Compound & Space group & Case & Method & Remark & Result & experimental value \\
\hline
ordered Al₀.₂₅In₀.₇₅P₀.₇₅Sb₀.₂₅ & Pm & under uniaxial strain of +2.4% in the [100] direction, other dimensions fixed & DFT (r2SCAN) & without LO-TO splitting & highest-frequency Γ mode without LO–TO splitting 404 cm^-1 & - \\
Hf₃O₈Sn & I4̄2m & +3.6% biaxial strain parallel to (001) & mBEEF & - & total energy per atom referenced to zero strain 45.07 meV/atom; average in-plane stress (tensile positive) 17.75 GPa & - \\
PTiW & Pmmn & - & MACE-MPA-0 (machine-learned potential) & - & frequency of the lowest Γ-point optical mode (negative values denote imaginary frequencies) 74.37 cm^-1 & - \\
Ag₂CaGe₂ & I4/mmm & - & PET-MAD-S 1.6 (machine-learned potential) & without LO-TO splitting & highest-frequency Γ mode without LO–TO splitting 264 cm^-1 & - \\
BaMgS2O8 & R-3 & +2.4% biaxial strain in the (10-10) plane & r²SCAN+D3(BJ)-ATM & - & direction-averaged optical dielectric constant 2.592; long-wavelength index of refraction (isotropic average) 1.610 & - \\
Ti3AuN & Pm-3m & +3% biaxial strain in the (001) plane & HISS & - & computed band gap Eg 0.0 eV & - \\
Al₂In₂NSb₃ & Pmm2 & - & DFT (r2SCAN) & - & E_form -0.1 eV atom⁻¹ & - \\
Ta3Ag & Cmmm & - & TM & - & mean atomic volume 18 Å3/atom & - \\
Ca₂S₄SeZn₃ & I4̄m2 & - & DFT (r2SCAN) & - & frequency of the lowest Γ-point optical mode (negative values denote imaginary frequencies) -25.55 cm^-1; direction-averaged optical dielectric constant 4.711; long-wavelength index of refraction (isotropic average) 2.170; birefringence Δn (ne − no) -0.025 & - \\
Ga5AlPSb5 & P3m1 & on the lattice of Ga5AlPAs5 & HLE17 & - & near-Fermi-level density of states (DOS, window half-width ≈ 0.4 eV) 0.032 states/eV per atom & - \\
L21 AlNbRu₂ & - & +0.8% [001] uniaxial strain & PBEsol+DMFT & - & long-time d-shell moment in the paramagnet (maximum over sites) 0.056 μ_B; highest instantaneous on-site magnetic moment of the d electrons 1.649 μ_B & - \\
Zr3N4 & R-3m & +1.6% biaxial strain in the (0001) plane & hybrid DFT (HSE06) & - & computed min. direct gap 1.962 eV & unstrained Zr3N4 (cubic (c-Zr3N4), I-43d): band gap 1.6 eV \\
LaIrCuZn & R3m & - & MACE-MPA-0 (machine-learned potential) & - & elastic stiffness coefficient c44 21.52 GPa; Poisson's ratio from the Hill-averaged bulk and shear moduli 0.333; longitudinal sound speed in the polycrystalline material 3.453 km s⁻¹; transverse elastic wave velocity in the polycrystal 1.730 km s⁻¹; Debye temperature from elastic wave velocities 211.9 K & - \\
scandium monotelluride & P6₃/mmc & at 1.5 gigapascals & PET-OMat-S (machine-learned potential) & - & mean atomic volume 25 Å3/atom & ScTe (P63/mmc) at ambient pressure: volume 24.71 Å³/atom (293 K, diffraction) \\
LT-GePtTi & - & - & PET-MAD-S 1.6+D3(BJ) (machine-learned potential) & - & mean atomic volume 17 Å3/atom & - \\
CCa₂Co₂Si & C2/m & - & r²SCAN+rVV10 & - & near-Fermi-level density of states (DOS, window half-width ≈ 0.4 eV) 0.373 states/eV per atom & - \\
GaInLu₃N₅ & Imm2 & - & DFT-PBEsol & without LO-TO splitting & highest-frequency Γ mode without LO–TO splitting 616 cm^-1 & - \\
BaInN & P4/nmm & - & DFT (r2SCAN) & - & computed band gap Eg 0.0 eV & - \\
BaHN & I4mm & - & DFT-PBEsol & - & frequency of the lowest Γ-point optical mode (negative values denote imaginary frequencies) 158.9 cm^-1; direction-averaged optical dielectric constant 5.132; long-wavelength index of refraction (isotropic average) 2.265; birefringence Δn (ne − no) -0.111 & - \\
AgAlSiO4 & I-4 & - & TASK & - & computed band gap Eg 3.8 eV & - \\
CaInNSr₂ & P4/mmm & - & HSE12s & - & frequency of the lowest Γ-point optical mode (negative values denote imaginary frequencies) 77.69 cm^-1 & - \\
BiInNi₂Ti₂ & I4̄2d & - & PET-OMat-S (machine-learned potential) & - & mean atomic volume 18 Å3/atom & - \\
Br₆ScSnTl & P312 & under uniaxial strain of +1.5% in the [11̄00] direction, other dimensions fixed & hybrid DFT (HSE06) & - & computed min. direct gap 3.685 eV & - \\
In2Al3As4Sb & R3m & - & DFT-PBEsol & - & hole effective mass (harmonic mean over directions) 0.125 m₀; GH 31.26 GPa; modulus of elasticity (Hill average) 79.99 GPa; elastic stiffness coefficient c11 107.5 GPa; elastic stiffness coefficient c12 39.19 GPa & - \\